Calculated properties

DFT (r2SCAN) run on AgAl4 (I4/mmm) finished: lattice parameter along the a axis = 2.855 Å, cell length c = 19.80 Å
DFT (r2SCAN) run on Fe13Ge3 (Pm-3m), Mo substitutional on Ge (Mo_{Ge}), 1 in 6 (remark: doubtful) finished: lattice parameter along the a axis = 5.776 Å, average distance from the dopant site to its 8 nearest neighbors = 2.517 Å, relative change in mean atomic volume = 0.530 %
DFT (r2SCAN) run on Rb2Cu2TiS4 (P42/mcm), Zn substitutional on Cu (Zn_{Cu}), 1 in 8 finished: lattice parameter along the a axis = 5.601 Å, cell length c = 13.34 Å, average distance from the dopant site to its 4 nearest neighbors = 2.381 Å, relative change in mean atomic volume = 0.747 %
DFT (r2SCAN) run on CaCO3-IIIb (P-1) finished: lattice parameter along the a axis = 6.212 Å, length of lattice vector b = 6.416 Å, cell length c = 6.429 Å
r²SCAN+D3(BJ) run on HfPt2S3Se3 (P3m1), P substitutional on S (P_{S}) (site 1 of 3), 1 in 12 finished: lattice parameter along the a axis = 3.652 Å, cell length c = 16.10 Å, average distance from the dopant site to its 3 nearest neighbors = 2.385 Å, relative change in mean atomic volume = -1.515 %
hybrid DFT (HSE06) run on high-pressure clinoenstatite (MgSiO3) (C2/c), C substituting for Si, 12.5% C finished: lattice parameter along the a axis = 9.381 Å, length of lattice vector b = 8.824 Å, cell length c = 4.969 Å, average distance from the dopant site to its 4 nearest neighbors = 1.412 Å, relative change in mean atomic volume = -1.886 %
DFT (r2SCAN) run on Ge5Si7 (Pm), B substituting for Si (site 3 of 7), 1 in 14 finished: lattice parameter along the a axis = 5.450 Å, length of lattice vector b = 3.862 Å, cell length c = 11.63 Å, average distance from the dopant site to its 4 nearest neighbors = 2.096 Å, relative change in mean atomic volume = -3.670 %
DFT (r2SCAN) run on SrPdPO5 (C2/c), Ag substitutional on Pd (Ag_{Pd}), 1 in 4 finished: lattice parameter along the a axis = 6.485 Å, length of lattice vector b = 10.41 Å, cell length c = 6.777 Å, average distance from the dopant site to its 4 nearest neighbors = 2.040 Å, relative change in mean atomic volume = 0.224 %
DFT (r2SCAN) run on InAlB4N6 (P3m1) finished: lattice parameter along the a axis = 2.803 Å, cell length c = 14.20 Å
r²SCAN+D3(BJ) run on 2H-TaS2 (P63/mmc), Mo substitutional on Ta (Mo_{Ta}), 1 in 8 finished: lattice parameter along the a axis = 3.307 Å, cell length c = 12.09 Å, average distance from the dopant site to its 6 nearest neighbors = 2.438 Å, relative change in mean atomic volume = -0.740 %
DFT (r2SCAN) run on PtPdAl (Pnma), Si substitutional on Al (Si_{Al}), 1 in 8 finished: lattice parameter along the a axis = 5.415 Å, length of lattice vector b = 4.065 Å, cell length c = 7.860 Å, average distance from the dopant site to its 10 nearest neighbors = 2.636 Å, relative change in mean atomic volume = -0.252 %
DFT (PBEsol) run on TaWO4, (100) film, about 8 Å thick ({001} on the underlying tetragonal axes) finished: lattice parameter along the a axis = 4.957 Å, length of lattice vector b = 9.921 Å, average nearest-neighbor distance = 1.957 Å, distance between the outermost atomic planes = 7.241 Å
DFT (r2SCAN) run on AlNbCN (P3m1), Mo substitutional on Nb (Mo_{Nb}) (next to 1 C and 4 N), 1 in 12 finished: lattice parameter along the a axis = 3.465 Å, cell length c = 13.96 Å, average distance from the dopant site to its 5 nearest neighbors = 2.117 Å, relative change in mean atomic volume = -0.460 %
rVV10 run on PrOI (Cmme) finished: lattice parameter along the a axis = 5.836 Å, length of lattice vector b = 5.838 Å, cell length c = 9.087 Å
DFT (r2SCAN) run on BaSrAg2Te2F2 (P4mm), Se substitutional on Te (Se_{Te}) (site 2 of 2), 1 in 8 finished: lattice parameter along the a axis = 4.418 Å, cell length c = 9.674 Å, average distance from the dopant site to its 4 nearest neighbors = 2.825 Å, relative change in mean atomic volume = -1.382 %
DFT (r2SCAN) run on Pd6CuIn (P4/mmm), Ag substitutional on Pd (Ag_{Pd}) (next to 2 Cu, 2 In and 8 Pd), 1 in 24 finished: lattice parameter along the a axis = 3.938 Å, cell length c = 7.802 Å, average distance from the dopant site to its 12 nearest neighbors = 2.791 Å, relative change in mean atomic volume = 0.500 %
DFT (r2SCAN) run on ordered Si3.5Ge2.5C (C2) finished: lattice parameter along the a axis = 11.55 Å, length of lattice vector b = 5.215 Å, cell length c = 8.172 Å, cell angle beta (conventional cell) = 98.82 degrees
hybrid DFT (HSE06) run on Y2VO5 (C2/c) finished: lattice parameter along the a axis = 15.04 Å, length of lattice vector b = 6.851 Å, cell length c = 10.30 Å, cell angle beta (conventional cell) = 121.8 degrees
DFT (r2SCAN) run on InAlS3 (P63/mmc) finished: lattice parameter along the a axis = 3.939 Å, cell length c = 15.34 Å
r²SCAN+D3(BJ) run on PtSeTe (C2/m), S substituting for Se (site 2 of 2), 1 in 12 finished: lattice parameter along the a axis = 12.54 Å, length of lattice vector b = 3.881 Å, cell length c = 12.45 Å, average distance from the dopant site to its 3 nearest neighbors = 2.442 Å, relative change in mean atomic volume = -0.067 %
DFT (r2SCAN) run on ordered Sn0.25Ge0.75 (Cm) finished: lattice parameter along the a axis = 7.244 Å, length of lattice vector b = 4.183 Å, cell length c = 27.43 Å
DFT (PBEsol) run on IrAu5 (P-1) (remark: doubtful: the k-mesh, or the interpolation on it, may be too coarse) finished: lattice parameter along the a axis = 2.801 Å
DFT (r2SCAN) run on Ta2Ir6B (Fm-3m) finished: lattice parameter along the a axis = 7.995 Å
hybrid DFT (HSE06) run on lithium niobite (LiNbO2) finished: lattice parameter along the a axis = 2.891 Å, cell length c = 10.41 Å [expt.: a = 2.9, c = 10.46 Å (experimental value quoted from earlier work)]